DFT results

Na3Eu3GeAs4 [P63mc]
functional: PBE+U
lattice parameter a: 9.706 angstrom
lattice constant c: 7.518 angstrom

Ge6CoNiAs6 [P21]
functional: DFT (PBE)
lattice parameter a: 6.412 angstrom
cell parameter along the b axis: 6.163 angstrom
lattice constant c: 13.74 angstrom
lattice angle β of the conventional cell: 90.30 degrees

BaCu [P63/mmc], +1.2% biaxial strain in the (11-20) plane
functional: DFT (PBE)
lattice parameter a: 4.529 angstrom
lattice constant c: 16.85 angstrom
ρ: 4.499 g cm⁻³
average nearest-neighbour interatomic distance: 2.964 angstrom
minimum distance from Ba to its nearest neighbors: 3.334 angstrom
largest Ba–ligand distance in the first coordination shell: 3.365 angstrom
experimental value: unstrained BaCu (P63/mmc): a = 4.499, c = 16.25 Å

rhombohedral Ag2TaNbO6 (silver tantalum niobium oxide) [R3]
functional: DFT (PBE)
lattice parameter a: 5.570 angstrom
lattice constant c: 13.97 angstrom
ρ: 7.769 g cm⁻³
average nearest-neighbour interatomic distance: 2.030 angstrom

rhombohedral Si5Ge3Sn2 [R3m], +0.75% isotropic strain within the (0001) plane
functional: DFT (PBE)
lattice parameter a: 4.121 angstrom
lattice constant c: 50.08 angstrom
ρ: 4.029 g cm⁻³
average nearest-neighbour interatomic distance: 2.457 angstrom
minimum distance from Sn to its nearest neighbors: 2.563 angstrom
largest Sn–ligand distance in the first coordination shell: 2.682 angstrom

Al3B5Sb8 [P3m1]
functional: PBE+D3(BJ)
lattice parameter a: 3.698 angstrom
lattice constant c: 27.46 angstrom
ρ: 5.665 g cm⁻³
average nearest-neighbour interatomic distance: 2.262 angstrom

MgPb [P4/mmm], +2.4% biaxial strain in the (001) plane
functional: DFT (PBE)
lattice parameter a: 3.784 angstrom
lattice constant c: 3.697 angstrom
ρ: 7.263 g cm⁻³
average nearest-neighbour interatomic distance: 3.252 angstrom
minimum distance from Pb to its nearest neighbors: 3.252 angstrom
largest Pb–ligand distance in the first coordination shell: 3.784 angstrom

Na5AuO2S [P4/mmm], -0.8% biaxial strain in the (001) plane
functional: DFT (PBE)
lattice parameter a: 4.555 angstrom
lattice constant c: 8.590 angstrom
ρ: 3.503 g cm⁻³
average nearest-neighbour interatomic distance: 2.282 angstrom
minimum distance from S to its nearest neighbors: 3.024 angstrom
largest S–ligand distance in the first coordination shell: 3.221 angstrom

D022 NbGa3, at p = 15 GPa
functional: DFT (PBEsol)
lattice parameter a: 3.669 angstrom
lattice constant c: 8.397 angstrom
ρ: 8.876 g cm⁻³
average nearest-neighbour interatomic distance: 2.594 angstrom
minimum distance from Ga to its nearest neighbors: 2.594 angstrom
largest Ga–ligand distance in the first coordination shell: 2.788 angstrom
experimental value: NbGa3 (TiAl3 type (DO22), I4/mmm) at ambient pressure: a = 3.79 Å

cubic In4P3N [P-43m]
functional: DFT (PBE)
lattice parameter a: 5.730 angstrom
ρ: 4.998 g cm⁻³
average nearest-neighbour interatomic distance: 2.380 angstrom
minimum distance from In to its nearest neighbors: 2.274 angstrom
largest In–ligand distance in the first coordination shell: 2.558 angstrom

TiTa3Co8 [P-4m2]
functional: DFT (PBEsol)
lattice parameter a: 4.678 angstrom
lattice constant c: 6.616 angstrom
ρ: 12.18 g cm⁻³
average nearest-neighbour interatomic distance: 2.464 angstrom
minimum distance from Ti to its nearest neighbors: 2.741 angstrom
largest Ti–ligand distance in the first coordination shell: 2.844 angstrom

rhombohedral PbNb2O6 (lead niobium oxide) [R3]
functional: DFT (PBEsol)
lattice parameter a: 10.47 angstrom
lattice constant c: 11.49 angstrom
ρ: 6.702 g cm⁻³
average nearest-neighbour interatomic distance: 1.973 angstrom
experimental value: PbNb2O6 (phase not stated): density = 6.6 g/cm³ (298 K)

trigonal Zr2WMoS8 (zirconium tungsten molybdenum sulfide) [P3m1]
functional: PBE+D3(BJ)
lattice parameter a: 3.333 angstrom
lattice constant c: 24.13 angstrom
ρ: 5.140 g cm⁻³
average nearest-neighbour interatomic distance: 2.484 angstrom
minimum distance from Zr to its nearest neighbors: 2.519 angstrom
largest Zr–ligand distance in the first coordination shell: 2.527 angstrom

W5Mo2 [Fmmm], +0.75% biaxial strain in the (100) plane
functional: DFT (PBE)
lattice parameter a: 3.161 angstrom
cell parameter along the b axis: 4.524 angstrom
lattice constant c: 31.72 angstrom
ρ: 16.27 g cm⁻³
average nearest-neighbour interatomic distance: 2.757 angstrom
minimum distance from W to its nearest neighbors: 2.757 angstrom

cubic Sr-Zr-Fe compound SrZrFe4 [F-43m]
functional: DFT (PBE)
lattice parameter a: 7.310 angstrom
ρ: 6.839 g cm⁻³
average nearest-neighbour interatomic distance: 2.725 angstrom
minimum distance from Sr to its nearest neighbors: 3.032 angstrom
largest Sr–ligand distance in the first coordination shell: 3.165 angstrom

hexagonal Ba-Ag-Bi compound BaAgBi [P6_3/mmc]
functional: r2SCAN meta-GGA
lattice parameter a: 4.982 angstrom
lattice constant c: 9.337 angstrom
ρ: 7.516 g cm⁻³
average nearest-neighbour interatomic distance: 3.152 angstrom
minimum distance from Bi to its nearest neighbors: 2.876 angstrom
largest Bi–ligand distance in the first coordination shell: 2.876 angstrom
experimental value: a = 4.942, c = 9.125 Å (293 K, diffraction)

orthorhombic Cu2GeSe3, -1% isotropic strain within the (001) plane
functional: r2SCAN meta-GGA
lattice parameter a: 3.946 angstrom
cell parameter along the b axis: 11.61 angstrom
lattice constant c: 5.608 angstrom
ρ: 5.643 g cm⁻³
average nearest-neighbour interatomic distance: 2.380 angstrom
minimum distance from Ge to its nearest neighbors: 2.368 angstrom
experimental value: Cu2GeSe3 (Imm2): a = 5.589, c = 5.485 Å (298 K, on the paper's own axes); unstrained Cu2GeSe3 (Imm2): density = 5.57 g/cm³

rhombohedral Sc3AlN4 (scandium aluminum nitride) [R-3m]
functional: DFT (PBEsol)
lattice parameter a: 3.096 angstrom
lattice constant c: 30.17 angstrom
ρ: 4.333 g cm⁻³
average nearest-neighbour interatomic distance: 2.174 angstrom

rhombohedral Ni3TeO6 [R3], -2% isotropic strain within the (0001) plane
functional: DFT (PBEsol)
lattice parameter a: 4.967 angstrom
lattice constant c: 14.05 angstrom
ρ: 6.633 g cm⁻³
average nearest-neighbour interatomic distance: 1.970 angstrom
minimum distance from Ni to its nearest neighbors: 1.973 angstrom
largest Ni–ligand distance in the first coordination shell: 2.114 angstrom
experimental value: unstrained Ni3TeO6 (trigonal (rhombohedral lattice), corundum-related, R3): a = 5.11, c = 13.74 Å (300 K, hexagonal setting, X-ray diffraction)

TaP [P-6m2], at 2.5 GPa
functional: DFT (PBEsol)
lattice parameter a: 3.270 angstrom
lattice constant c: 3.315 angstrom
ρ: 11.46 g cm⁻³
average nearest-neighbour interatomic distance: 2.513 angstrom
mean Ta-site bond distance (CN = 6): 2.513 angstrom
experimental value: TaP (tetragonal, I41md) at ambient pressure: density = 11.15 g/cm³ (theoretical density)

FeCoPd [P3m1]
functional: DFT (PBEsol)
lattice parameter a: 2.632 angstrom
lattice constant c: 6.174 angstrom
ρ: 9.918 g cm⁻³
average nearest-neighbour interatomic distance: 2.484 angstrom
minimum distance from Fe to its nearest neighbors: 2.413 angstrom
largest Fe–ligand distance in the first coordination shell: 2.632 angstrom

cubic Nb-Pb-Sn compound Nb6PbSn [Pm-3]
functional: DFT (PBE)
lattice parameter a: 5.342 angstrom
ρ: 9.623 g cm⁻³
average nearest-neighbour interatomic distance: 2.706 angstrom

trigonal In8Te3Se3S2 [P3m1]
functional: PBE+D3(BJ)
lattice parameter a: 4.109 angstrom
lattice constant c: 33.70 angstrom
ρ: 5.399 g cm⁻³
average nearest-neighbour interatomic distance: 2.701 angstrom
minimum distance from Se to its nearest neighbors: 2.675 angstrom
largest Se–ligand distance in the first coordination shell: 2.680 angstrom

rhombohedral Li2TaVO6 (lithium tantalum vanadium oxide) [R3], +1% uniaxial deformation along [0001]
functional: DFT (PBE)
lattice parameter a: 5.093 angstrom
lattice constant c: 13.84 angstrom
ρ: 5.475 g cm⁻³
average nearest-neighbour interatomic distance: 1.864 angstrom
minimum distance from Ta to its nearest neighbors: 1.878 angstrom
largest Ta–ligand distance in the first coordination shell: 1.878 angstrom